Q: What does HSEsol give for CuMnO₂ (C2/m, monoclinic)?
A: The calculated Eg is 2.22 eV.

Task: estimate the BEEF-vdW result for Cs₂CdGe₃Se₈ (P2₁2₁2₁, orthorhombic).
Answer: calculated Eg 1.50 eV
In experiments on it, the band gap is 2.49 eV (orthorhombic).

Q: What does DFT (r2SCAN) give for NaClO₃ (P2₁3, cubic)?
A: The calculated Eg is 6.26 eV.

Task: estimate the HSE06+D3 result for Zn₂MoO₄(SeO₃) (P2₁, monoclinic) (remark: D3 may have made this false).
Answer: calculated Eg 5.43 eV

Task: estimate the hybrid DFT (HSE06) result for Rb₂TeI₆ (Fm3̄m, cubic) (at the r2SCAN+rVV10 geometry).
Answer: calculated Eg 1.69 eV
In experiments on Rb2TeI6 (P4/mnc), the optical gap is 1.46 eV (300 K, diffuse reflectance).

Task: estimate the DD-RSH-CAM result for Ba₃Ho₂P₄S₁₆ (Pbcn, orthorhombic) (r2SCAN-optimized structure) (remark: 4f levels left out).
Answer: calculated Eg 4.13 eV

Task: estimate the PBE0 result for monoclinic Bi₃FeMo₂O₁₂.
Answer: calculated Eg 4.38 eV

Q: What does vdW-DF3-opt2 give for Rh2S3 (Pbcn)?
A: The calculated Eg is 0.22 eV.
Experimentally, it has a band gap of 0.8 eV (300 K, thermal activation).

Q: What does DFT (PBE) give for Eu2O2(SO4) (C2/c)?
A: The calculated Eg is 0.00 eV.

Task: estimate the r2SCAN+D3 result for rhombohedral S.
Answer: calculated Eg 2.15 eV
Measurements on S (Fddd) find a band gap of 2.5 eV.

Q: What does vdW-DF2 give for cubic Gd₂O₃?
A: The calculated Eg is 2.93 eV.
When it is measured, the band gap is 5.2 eV.

Q: What does HSEsol give for Na2IrO3 (C2/m)?
A: The calculated Eg is 0.94 eV.
Experimentally, Na2IrO3 (C2/m) has a band gap of 0.34 eV (monoclinic layered honeycomb, single crystal, 130 K, angle-integrated photoemission with in-situ potassium deposition).